formula	measured	method	volume per atom [A^3/atom]
beta-cobalt	volume 11.13 Å³/atom (291 K, diffraction)	GGA-PBE	11.0